Computed values

| Formula | Symmetry | Case | Method | Remark | Result | lab value |
|---|---|---|---|---|---|---|
| HfTiS4 | P21/m | - | PBEsol | - | lowest zone-centre optic mode frequency (negative when imaginary) 53.61 cm-1 | - |
| TiSnSe4 | P-3m1 | +1.5% equibiaxial strain in (0001) | LDA | - | density of states within about 0.2 eV of the Fermi energy 0.234 states/eV per atom; elastic strain energy 4.236 meV/atom; average in-plane normal stress (+ tensile, − compressive) 1.937 GPa | - |
| FeNiB2 | Amm2 | - | PET-OMat-S (machine-learned potential) | - | V/N 7.9 Å3/atom | - |
| HfPtSe4 | P2/m | -2.4% equibiaxial strain in (100) | PBE+D3(BJ) | - | unit-cell parameter a 6.022 Å; lattice constant b 3.651 Å; c-axis lattice parameter 5.952 Å; volumetric mass density 8.756 g/cm^3; mean nearest-neighbour distance 2.569 Å; minimum first-shell coordination distance d_min of Se 2.537 Å | - |
| SbAlP2 | R3m | - | LDA | - | elastic constant C44 -23.92 GPa | - |
| PbZnTiO4 | I4mm | - | rev-vdW-DF2 | doubtful: the gap is so narrow that the bands may be inverted | hole conductivity effective mass (directional harmonic mean) 1.016 m₀ | - |
| HgZnS2 | R-3m | - | SevenNet-0 (machine-learned potential) | - | formation enthalpy -0.20 eV atom⁻¹ | - |
| Hg2BeTe3 | P3m1 | - | MACE-MPA-0 (machine-learned potential) | - | polycrystalline shear modulus in the Voigt-Reuss-Hill approximation 15.18 GPa; Young's modulus (Voigt–Reuss–Hill average) 40.46 GPa; elastic constant C11 60.28 GPa; elastic constant C12 30.76 GPa; elastic constant C13 24.97 GPa; elastic constant C33 83.19 GPa | - |
| PZT 50/50 (Pb2ZrTiO6) | I4mm | +1% equibiaxial strain in (001) | SCAN | doubtful | average electron effective mass 0.92 m₀ | - |
| SnGeSiS6 | Cc | under 2 GPa | PBE | - | unit-cell parameter a 12.72 Å; lattice constant b 12.64 Å; c-axis lattice parameter 5.843 Å; volumetric mass density 3.226 g/cm^3; mean nearest-neighbour distance 2.204 Å; minimum first-shell coordination distance d_min of Si 2.127 Å | - |
| TiGeSi2O8 | Immm | -1% equibiaxial strain in (100) | r2SCAN | - | hole conductivity effective mass (directional harmonic mean) 1.405 m₀; elastic strain energy 2.949 meV/atom; average in-plane normal stress (+ tensile, − compressive) -4.938 GPa | - |
| CuAsF4 | Cmmm | - | PET-MAD-S 1.6 (machine-learned potential) | - | formation enthalpy -1.63 eV atom⁻¹ | - |
| tetragonal LaC2 | I4/mmm | - | WC | - | V/N 16.4 Å3/atom | volume = 16.95 Å³/atom (diffraction) |
| LuTiSO6 | P312 | - | MACE-MPA-0 (machine-learned potential) | - | V/N 10.8 Å3/atom | - |
| Sc5NiN6 | P-3m1 | - | r2SCAN | - | total magnetic moment per atom 0.08 μB per atom | - |
| nickel selenide (NiSe) | F-43m | - | AM05 | - | V/N 18.6 Å3/atom | NiSe (P63/mmc): volume = 15.55 Å³/atom (diffraction) |
| GeSSe | - | 2D form, biaxially strained in plane by +2% | r2SCAN | doubtful | ionisation energy 6.60 eV | - |
| t-tellurium | - | -0.5% equibiaxial strain in (10-10) | PBE+D3(BJ) | - | c-axis lattice parameter 5.933 Å; volumetric mass density 6.707 g/cm^3; mean nearest-neighbour distance 2.907 Å; minimum first-shell coordination distance d_min of Te 2.906 Å; maximum first-shell bond length around tellurium 2.908 Å; out-of-plane strain normal to (10-10) 0.597 % | unstrained Te (P3121): a = 4.45, c = 5.91 Å (298 K), density = 6.247 g/cm³ (293 K, X-ray) |
| AgCu2Al6 | P2/m | - | PBEsol | - | density of states within about 0.2 eV of the Fermi energy 0.276 states/eV per atom | - |
| CeRhAg2In3 | P-4m2 | - | PBEsol | - | V/N 21.9 Å3/atom | - |
| ZrGeSiO6 | P2 | at 5 GPa | PBEsol | - | average electron effective mass 0.66 m₀ | - |
| Al4TiC4 | P-3m1 | - | PBE | - | V/N 11.3 Å3/atom | - |
| Ta2Br | C2/m | - | SevenNet-l3i5 (machine-learned potential) | - | polycrystalline shear modulus in the Voigt-Reuss-Hill approximation 20.27 GPa; Young's modulus (Voigt–Reuss–Hill average) 58.06 GPa; Voigt-Reuss-Hill Poisson ratio ν_VRH 0.432; v_L (polycrystal) 3.686 km s⁻¹; v_t (polycrystal) 1.274 km s⁻¹; Debye temperature (elastic) 160.0 K | - |
| FeCu | R-3m | - | PBEsol | - | total magnetic moment per atom 1.16 μB per atom | FeCu (alloy, Fm-3m): saturation moment per atom = 1.162 μB (0 K, saturation magnetization) |
| Nb4VSe8 | P63/mmc | under 2 GPa | r2SCAN | - | total magnetic moment per atom 0.14 μB per atom | - |
| Nb3Ru2Al7 | Fmmm | -1% equibiaxial strain in (100) | r2SCAN | - | calculated band gap E_g 0.00 eV | - |
| MnVP2 | Pmn21 | -2% [100] uniaxial strain | PBEsol | - | maximum first-shell bond length around vanadium 2.383 Å; mean ε_trans 0.490 % | - |
| InBNAs | P3m1 | under 1 GPa | PBEsol | - | density of states within about 0.2 eV of the Fermi energy 0.383 states/eV per atom | - |
| Ca2CdSnH8 | P4mm | - | optB88-vdW | - | formation enthalpy -0.13 eV atom⁻¹ | - |
| Ti2N2O | Cmc21 | -4.5% [100] uniaxial strain | PET-OMat-S (machine-learned potential) | - | V/N 16.4 Å3/atom | - |
| zinc-blende cadmium sulphide | F-43m | - | GW (G0W0@PBE) | - | calculated minimum direct band gap 2.158 eV | band gap = 2.42 eV (sphalerite, 298 K) |
| InBNSb | P3m1 | - | LDA (VWN) | - | calculated band gap E_g 0.00 eV | - |